Simulation summary

compound; symmetry; method; result; observed
In4Al4AsP3Bi4; Imm2; DFT (PBEsol); "theoretical density 5.706 g/cc; nearest-neighbor distance averaged over all atoms 2.551 Å; lattice constant a 8.520 Å; lattice parameter b 8.707 Å; c-axis length 12.32 Å; mean nearest-neighbour (NN) distance of arsenic for a coordination number of 4 2.588 Å"; -
Cl6Cs2Si; Fm-3m; r2SCAN meta-GGA; "theoretical density 3.109 g/cc; nearest-neighbor distance averaged over all atoms 2.545 Å; lattice constant a 10.27 Å; mean nearest-neighbour distance of Cl 2.231 Å"; -
Ge5Sb4Sn3; P2; DFT (PBEsol); "theoretical density 7.021 g/cc; nearest-neighbor distance averaged over all atoms 2.859 Å; lattice constant a 3.064 Å; lattice parameter b 23.82 Å; c-axis length 4.192 Å; β (conventional cell) 111.2 deg"; -
Ge2Mg3N8Si2Sn; P1; DFT (PBE); "theoretical density 4.309 g/cc; nearest-neighbor distance averaged over all atoms 1.883 Å; lattice constant a 5.333 Å; lattice parameter b 5.478 Å; c-axis length 6.664 Å; mean nearest-neighbour (NN) distance of magnesium for a coordination number of 4 2.144 Å"; -
TiSnSe4O12; P-1; DFT (PBEsol); "theoretical density 4.307 g/cc; nearest-neighbor distance averaged over all atoms 1.751 Å; lattice constant a 4.806 Å; lattice parameter b 6.726 Å; c-axis length 8.529 Å; mean nearest-neighbour (NN) distance of titanium for a coordination number of 6 1.947 Å"; -
Pb4Se3S; Pm-3m; DFT (PBE); "theoretical density 7.751 g/cc; nearest-neighbor distance averaged over all atoms 3.086 Å; lattice constant a 6.173 Å; mean nearest-neighbour (NN) distance of selenium for a coordination number of 6 3.086 Å; mean nearest-neighbour (NN) distance of sulfur for a coordination number of 6 3.086 Å"; -
As4Ge3; P-43m; DFT (PBE); "theoretical density 5.106 g/cc; nearest-neighbor distance averaged over all atoms 2.508 Å; lattice constant a 5.521 Å; mean nearest-neighbour (NN) distance of germanium for a coordination number of 4 2.508 Å"; -
O7Pb2Rb2Sn2; P-3; DFT (PBEsol); "theoretical density 5.567 g/cc; nearest-neighbor distance averaged over all atoms 2.142 Å; lattice constant a 6.121 Å; c-axis length 8.594 Å; mean nearest-neighbour (NN) distance of rubidium for a coordination number of 9 3.156 Å"; -
AlBN2; Amm2; rVV10; "theoretical density 2.455 g/cc; nearest-neighbor distance averaged over all atoms 1.557 Å; lattice constant a 6.402 Å; lattice parameter b 8.493 Å; c-axis length 4.911 Å; mean nearest-neighbour (NN) distance of boron for a coordination number of 3 1.497 Å"; -
Br3ClCs2Li2; P4mm; DFT (PBE); "theoretical density 3.436 g/cc; nearest-neighbor distance averaged over all atoms 2.798 Å; lattice constant a 5.192 Å; c-axis length 9.946 Å; mean nearest-neighbour distance of Br 2.659 Å; mean nearest-neighbour distance of Cl 2.339 Å"; -
Ga2GeLi2Si; P-4m2; DFT (PBEsol); "theoretical density 4.081 g/cc; mean nearest-neighbour (NN) distance of germanium for a coordination number of 4 2.574 Å"; -
Ge2HfO8Ti; P-1; DFT (PBEsol); "theoretical density 6.667 g/cc; nearest-neighbor distance averaged over all atoms 1.913 Å; lattice constant a 4.557 Å; lattice parameter b 5.417 Å; c-axis length 5.452 Å; mean nearest-neighbour (NN) distance of titanium for a coordination number of 6 1.967 Å"; -
PbSb2O6-type strontium metaantimonate; -; DFT (PBEsol); "theoretical density 5.412 g/cc; nearest-neighbor distance averaged over all atoms 2.066 Å; lattice constant a 5.304 Å; c-axis length 5.378 Å; mean nearest-neighbour (NN) distance of antimony for a coordination number of 6 2.007 Å"; a = 5.272, c = 5.366 Å
Cd2Mg2S3Se; Cm; DFT (PBEsol); "theoretical density 3.805 g/cc; nearest-neighbor distance averaged over all atoms 2.481 Å; lattice constant a 15.09 Å; lattice parameter b 4.124 Å; c-axis length 7.141 Å; β (conventional cell) 118.2 deg"; -
Br5ClHfZr; Cm; rev-vdW-DF2; "theoretical density 4.968 g/cc; nearest-neighbor distance averaged over all atoms 2.618 Å; lattice constant a 6.613 Å; lattice parameter b 11.65 Å; c-axis length 6.116 Å; β (conventional cell) 90.31 deg"; -
L12 AuPd3; -; DFT (PBEsol); "theoretical density 14.18 g/cc; nearest-neighbor distance averaged over all atoms 2.775 Å; lattice constant a 3.925 Å; mean nearest-neighbour (NN) distance of palladium for a coordination number of 12 2.775 Å; mean nearest-neighbour (NN) distance of gold for a coordination number of 12 2.775 Å"; -
C4Ge4PbSi6Sn; Pm; DFT (PBE); "theoretical density 5.011 g/cc; nearest-neighbor distance averaged over all atoms 2.080 Å; lattice constant a 6.393 Å; lattice parameter b 3.398 Å; c-axis length 12.92 Å; β (conventional cell) 100.4 deg"; -
CaH8Mg3; Immm; DFT (PBEsol); "theoretical density 1.492 g/cc; nearest-neighbor distance averaged over all atoms 1.957 Å; lattice constant a 6.354 Å; lattice parameter b 6.357 Å; c-axis length 6.671 Å; mean nearest-neighbour (NN) distance of magnesium for a coordination number of 6 1.970 Å"; -
Mg4SiGe3N8; P1; DFT (PBEsol); "theoretical density 4.115 g/cc; nearest-neighbor distance averaged over all atoms 1.877 Å; lattice constant a 5.126 Å; lattice parameter b 5.442 Å; c-axis length 6.585 Å; mean nearest-neighbour (NN) distance of germanium for a coordination number of 4 1.864 Å"; -
HfZr2TaS8; P3m1; PBE+D3(BJ); "theoretical density 5.304 g/cc; nearest-neighbor distance averaged over all atoms 2.528 Å; lattice constant a 3.547 Å; c-axis length 45.88 Å; mean nearest-neighbour (NN) distance of hafnium for a coordination number of 6 2.525 Å; mean nearest-neighbour (NN) distance of tantalum for a coordination number of 6 2.508 Å"; -
NaLiTaNbO6; R3; DFT (PBEsol); "theoretical density 5.849 g/cc; nearest-neighbor distance averaged over all atoms 1.973 Å; lattice constant a 5.344 Å; c-axis length 13.77 Å; mean nearest-neighbour (NN) distance of tantalum for a coordination number of 6 1.992 Å; mean nearest-neighbour (NN) distance of niobium for a coordination number of 6 1.991 Å"; -
LaNaO6Zr2; Cmmm; DFT (PBE); "theoretical density 5.277 g/cc; nearest-neighbor distance averaged over all atoms 2.192 Å; lattice constant a 8.114 Å; lattice parameter b 8.201 Å; c-axis length 4.165 Å; mean nearest-neighbour (NN) distance of zirconium for a coordination number of 6 2.094 Å"; -
Sc3BiO4Se2; Amm2; DFT (PBEsol); "theoretical density 6.064 g/cc; nearest-neighbor distance averaged over all atoms 2.285 Å; lattice constant a 5.187 Å; lattice parameter b 5.183 Å; c-axis length 11.53 Å; mean nearest-neighbour (NN) distance of bismuth for a coordination number of 4 2.303 Å"; -
Cd4S5TeZn2; C2; DFT (PBEsol); "theoretical density 4.988 g/cc; nearest-neighbor distance averaged over all atoms 2.433 Å; lattice constant a 12.94 Å; lattice parameter b 5.781 Å; c-axis length 8.118 Å; β (conventional cell) 107.8 deg"; -